When orthorhombic thulium silver selenide (TmAgSe$_{2}$) (P2$_{1}$2$_{1}$2$_{1}$) is calculated with PBEsol, the cell volume per atom is 23 Å^3/atom. When SiSbTe3 (R-3, no. 148) is calculated with r2SCAN+D3(BJ), the cell volume per atom is 32 Å^3/atom. We ran AM05 on monoclinic La$_{2}$C$_{2}$N$_{4}$ClF (Pm) and found that its cell volume per atom is 15 Å^3/atom. When Ag7Mn (P-1) is calculated with PET-OMat-S (machine-learned potential), the cell volume per atom is 18 Å^3/atom. We ran PBEsol on Ir8Pt (C2/m) and found that its cell volume per atom is 14 Å^3/atom. When LaPdCuSn2 (P4/nmm) is calculated with MACE-MPA-0 (machine-learned potential), the cell volume per atom is 23 Å^3/atom. When monoclinic cesium sodium copper phosphide (CsNaCuP) (P2$_{1}$/m) is calculated with HSE06, the cell volume per atom is 29 Å^3/atom. When hexagonal Ni$_{3}$In$_{2}$ intermetallic (P6$_{3}$/mmc) is calculated with PBEsol, the cell volume per atom is 15 Å^3/atom. In experiments on Bi3O4Cl (C2/c), the volume is 18.66 Å³/atom (293 K, diffraction). When Bi3O4Cl (P4/mmm) is calculated with HSE06, the cell volume per atom is 17 Å^3/atom. When monoclinic cesium lithium bromide (Cs$_{2}$Li$_{3}$Br$_{5}$) (C2/m) is calculated with r2SCAN, the cell volume per atom is 31 Å^3/atom. When rhombohedral CaRuGa$_{2}$ intermetallic (R-3m) is calculated with PBEsol, the cell volume per atom is 20 Å^3/atom. We ran r2SCAN+D3(BJ) on orthorhombic Li$_{5}$AgCu intermetallic (Imm2) and found that its cell volume per atom is 15 Å^3/atom. We ran PET-OMat-S (machine-learned potential) on MnFe4Ni2Ga (Amm2) and found that its cell volume per atom is 12 Å^3/atom. When Cs2Pb2IBr5 (Cm) is calculated with PBEsol, the cell volume per atom is 39 Å^3/atom. We ran SevenNet-0 (machine-learned potential) on HfZn3Ga3 (R-3m) and found that its cell volume per atom is 18 Å^3/atom. We ran PET-OMat-S (machine-learned potential) on monoclinic CdHgIn$_{8}$Sb$_{8}$Se$_{2}$ (Cm) and found that its cell volume per atom is 35 Å^3/atom.